Computed values

Crystal, Symmetry, Case, Method, Remark, Result, expt.
D022-Mn3Ga, I4/mmm, +1% uniaxial strain along [001], r2SCAN meta-GGA, -, average strain perpendicular to the loading direction -0.276 %, -
Cs2K2BeAs2, R-3m, -, PET-MAD-S 1.6 (machine-learned potential), -, frequency of the lowest Γ-point optical mode (negative values denote imaginary frequencies) 30.49 cm^-1; mean phonon thermal conductivity κph at a temperature of 300 K 0.699 W/(m K); lattice thermal conductivity κ⊥ (normal to c) at 300 K 0.791 W/(m K); κL along the c axis at 300 K 0.513 W/(m K); Tr(κL)/3 at 300 K with zero isotopic mass variance 0.699 W/(m K), -
SrAl2HfO6, R3, -, HISS, doubtful, directionally averaged hole effective mass (harmonic mean) 1.510 m0, -
PdNiGe, P4/nmm, -, BEEF-vdW, -, formation energy from the elements -0.43 eV atom⁻¹, -
copper indium selenide (CuInSe2), P3m1, -, GGA-PBEsol, -, K0 60 GPa, "CuInSe2 (chalcopyrite, I-42d): bulk modulus = 62 GPa"
VPdGeSi, Pmn21, on the lattice of HfPdGeSi, HISS, -, "near-Fermi-level density of states (DOS, window half-width ≈ 0.2 eV) 0.256 states/eV per atom; spin polarization near EF -83.33 %; highest spin moment of any atom 2.552 Bohr magnetons", -
TaNi, P4/nmm, -, SCAN, -, "near-Fermi-level density of states (DOS, window half-width ≈ 0.2 eV) 0.502 states/eV per atom; mean Fermi velocity ⟨vF⟩ 4.681 10⁵ m/s", -
Pb2Sn2Se2STe, Cm, -, DD-r2SCANH, -, computed minimum direct band gap 0.562 eV, -
zinc-blende magnesium selenide, F-43m, -, RPA@r2SCAN, -, formation energy from the elements -1.52 eV atom⁻¹, MgSe (phase not stated): formation enthalpy = -1.41 eV/atom (298 K)
TaTiN2, P31m, -, r2SCAN meta-GGA, -, "near-Fermi-level density of states (DOS, window half-width ≈ 0.4 eV) 0.372 states/eV per atom", -
Sc3AsS2Se4, Cm, -, r2SCAN+D3(BJ), -, lattice parameter a 18.59 Å; b lattice parameter 3.744 Å; lattice constant c 6.556 Å; mass density 4.320 g/cm³; ⟨dNN⟩ 2.538 Å; angle between the a and c axes of the conventional cell 96.61 °, -
ZrSn3S8, R-3m, -, HSE06+D3(BJ), -, average volume per atom 22.0 Å3/atom, -
FePt4, I4/m, -, GGA-PBEsol, -, net magnetic moment μ 0.75 Bohr magnetons per atom, -
Ti5Cu, Cmmm, -, DFT-LDA, doubtful: it includes the strain energy of another functional's geometry, formation energy from the elements 0.05 eV atom⁻¹, -
RbKSe5, Cm, -, PET-OMat-S (machine-learned potential), -, average volume per atom 31.6 Å3/atom, -
HfZrNiSi3, Amm2, -, MACE-MPA-0 (machine-learned potential), -, frequency of the lowest Γ-point optical mode (negative values denote imaginary frequencies) 93.68 cm^-1, -
NaCuS, P63/mmc, -, GGA-PBEsol, -, average volume per atom 17.5 Å3/atom, -
Zn2HgSeTe2, Cm, -, Stillinger-Weber (force field), -, K0 58 GPa, -
Li5AgCu4, Cmmm, -, r2SCAN+SOC, doubtful: it includes the strain energy of another functional's geometry, "energy of mixing ΔE_mix (reference states: Ag3Cu2 and Li3Cu2, both in space group I4/mmm) -55.78 meV atom⁻¹", -
ceria (ceric oxide), Fm-3m, -1% biaxial strain in the (001) plane, LAK, -, average volume per atom 13.6 Å3/atom, "unstrained CeO2 (Fm-3m): volume = 13.19 Å³/atom (295 K, diffraction)"
Ti4WCo3, P4/mmm, -, HSE12, -, average volume per atom 13.6 Å3/atom, -
Zr8Si3Ge, P422, -, r2SCAN meta-GGA, -, frequency of the lowest Γ-point optical mode (negative values denote imaginary frequencies) 135.9 cm^-1, -
Rb2I2BrCl, Cm, +1.12% shear strain between [001] and [010], CHGNet 0.3.0 (machine-learned potential), doubtful: it relaxed to a cell whose proportions differ from the given one's by over 8%, E_strain 0.147 meV atom⁻¹; shear stress 0.098 GPa, -
fluorite-type AuIn2, -, -, BEEF-vdW, without LO-TO splitting, highest-frequency Γ mode without LO–TO splitting 100 cm^-1, -
PdPtH6, R-3, -, SevenNet-l3i5 (machine-learned potential), without LO-TO splitting, highest-frequency Γ mode without LO–TO splitting 1523 cm^-1, -
Pb2ScTaO6, P4/mmm, -, HSE06 hybrid DFT, -, average volume per atom 13.4 Å3/atom, -
NaCaAsO4, I-4, -, HSE12s, -, computed minimum direct band gap 6.078 eV, -
Na2TaBiO6, R3, at 2 GPa, r2SCAN meta-GGA, -, lattice parameter a 5.549 Å; lattice constant c 13.74 Å; mass density 7.232 g/cm³; ⟨dNN⟩ 2.048 Å; shortest O nearest-neighbour distance 1.960 Å; maximum distance from O to its first-shell neighbors 2.311 Å, -
Mg4SnC2Sb, P-6m2, -, r2SCAN meta-GGA, -, average volume per atom 18.1 Å3/atom, -
Al4P3As, Amm2, -3% biaxial strain in the (010) plane, r2SCAN meta-GGA, -, frequency of the lowest Γ-point optical mode (negative values denote imaginary frequencies) 89.74 cm^-1; mean phonon thermal conductivity κph at a temperature of 300 K 59.39 W/(m K); Tr(κL)/3 at 300 K with zero isotopic mass variance 59.39 W/(m K), -
InGa3N3As, P3m1, -, DFT-LDA, doubtful: it includes the strain energy of another functional's geometry, formation energy from the elements -0.39 eV atom⁻¹, -
NaLiBe2P2, P-3m1, -, TASK, doubtful, effective mass of electrons 0.48 m0, -